Calculated properties

According to MACE-MPA-0 (machine-learned potential), Cu₅Ta [P4/mmm] (remark: without LO-TO splitting) has a highest Γ-point phonon frequency of 220 1/cm.

At the PBEsol level, Zn3Hg3S4Te2 [P3m1] shows a V/N of 25 Å3/atom.

At the SCAN0 level, Fe₂NiPtSn₄V₄ [I4̄] shows a calculated E_g^dir of 2.025 eV.

At the TASK level, Pb3ZnSeTe3 [P3m1] shows an average electron effective mass of 0.51 mₑ.

According to BEEF-vdW, Ga₂MgRh₄V [P4/mmm] has a V/N of 14 Å3/atom.

According to r²SCAN+D3(BJ), C₁₀H₆N₄O₄ [Fmmm] has a length of lattice vector a of 5.904 Å, a b lattice parameter of 8.938 Å, a lattice parameter c of 17.12 Å, a density ρ of 1.810 g/cm^3 and a ⟨d_NN⟩ of 1.178 Å. Experimentally, it has a = 6.117, b = 8.97, c = 17.25 Å (293 K, diffraction, on the paper's own axes).

According to r²SCAN, IrSSe₃Sn [Pm] (remark: doubtful: it includes the strain energy of another functional's geometry) has an E_f of -0.4 eV atom⁻¹.

At the r²SCAN level, Ga₃LaZn [I4̄m2] ([100]–[001] shear strain: +3.6%) shows a calculated band gap of 0.0 eV.

At the HSE06 level, Ba₂NbO₆Tl [R3̄] (under uniaxial strain of -0.8% in the [0001] direction) shows a length of lattice vector a of 5.958 Å, a lattice parameter c of 14.38 Å, a density ρ of 7.529 g/cm^3, a ⟨d_NN⟩ of 2.163 Å, a minimum first-shell coordination distance d_min of Nb of 1.978 Å and a distance from Nb to its farthest first-shell neighbor of 1.978 Å.

According to PBEsol+DMFT, AlCoMn [I4mm] (lattice parameters set to MnCoGa values) has a largest long-lived d-shell local moment in the paramagnetic state of 2.820 μB and a largest unscreened (instantaneous) d-shell local moment of 3.152 μB.

At the HSE06 level, Hg2Zn6SeSTe6 [Cm] (remark: doubtful: two programs disagree under PBEsol) shows a length of lattice vector a of 28.26 Å.

According to HSE06, C₁₀H₁₄O₄Pt [P1̄] ((001) biaxial strain, ε = -1%) (remark: doubtful) has a reciprocal of the direction-averaged inverse hole effective mass of 1.795 mₑ.